First-principles data

With the Hubbard-I limit (on PBEsol, with multiplets scaled to measurement), we obtain for YbRhIn4 (Pmma) a valency of the f-element ion within the Hubbard-I approximation of 2.

With the Hubbard-I limit (on PBEsol, with multiplets scaled to measurement), we obtain for YbIrIn5 (P4/mmm) a valency of the f-element ion within the Hubbard-I approximation of 2.

Calculations on Yb2Ge (Fm-3m) with the Hubbard-I limit (on PBEsol, with multiplets scaled to measurement) yield a valency of the f-element ion within the Hubbard-I approximation of 2.

With the Hubbard-I limit (on PBEsol, with multiplets scaled to measurement), we obtain for Nd3HfSb5 (P6_3/mcm) a valency of the f-element ion within the Hubbard-I approximation of 3 and a valence-band-to-f charge-transfer energy in the Hubbard-I approximation of 2.1 eV.